Computed values

At the PBE level, a neutral Ti-on-Hf antisite (site 2 of 3) in Hf3Ti3N4O6 (space group Cm) (48-atom cell, from the pure elements) (remark: doubtful: it includes the strain energy of another functional's geometry) shows a formation energy of 1.0 eV.
At the PBE level, trigonal B₂NP(112̄0) (space group #156) (8.6 Å film) shows an electron affinity of 3.9 eV.
At the PBE level, Ga substituting for Al in Zr2AlAsTe2 (space group P-4m2) (1 in 4) shows a density of states within about 0.4 eV of the Fermi level of 0.218 states/eV per atom.
At the PBE level, the (11-20) surface of Hf2NP (space group R-3m) (3.4 Å film) shows a surface energy of 1.4 J/m2.
At the PBE level, a neutral Hg antisite on the Mn site in cubic MnHgO₃ (space group #221) (40-atom cell) (remark: doubtful) shows a density of states within about 0.4 eV of the Fermi level of 0.406 states/eV per atom and a spin polarisation near the Fermi level of 54.79 %.
At the PBE level, tetragonal NbTaHf₂C₄(110) (space group #123) (11.4 Å film) (remark: doubtful) shows a density of states within about 0.2 eV of the Fermi level of 0.291 states/eV per atom.
At the rigid-ion Morse (force field) level, tetragonal TiSrO₃ (space group #140) (remark: doubtful) shows a volume of 12 Å³/atom. Measurements on it find a volume of 11.84 Å³/atom (diffraction).
According to LDA, the neutral H interstitial in ω-Ti (36-atom cell, from the pure elements) (remark: doubtful: it includes the strain energy of another functional's geometry) has a formation energy of -0.9 eV.
At the PBE level, S substituting for N (site 1 of 2) in β-Ge₃N₄ (1 in 16) (remark: doubtful) shows a net spin moment of the cell of 0.107 μB and a largest spin moment on one atom of 0.003 μB.
According to PBE, neutral interstitial In in cubic In₂CuO₄ (space group #227) (28-atom cell, from the pure elements) has a formation energy of -1.6 eV.
At the PBEsol level, O substituting for N in Zr2CN (space group P4/mmm) (1 in 8) shows a density of states within about 0.4 eV of the Fermi level of 0.256 states/eV per atom.
According to rSCAN, orthorhombic ordered Ga₀.₆Al₀.₄As (space group #44) (remark: doubtful: it includes the strain energy of another functional's geometry) has a formation energy of -0.5 eV/atom.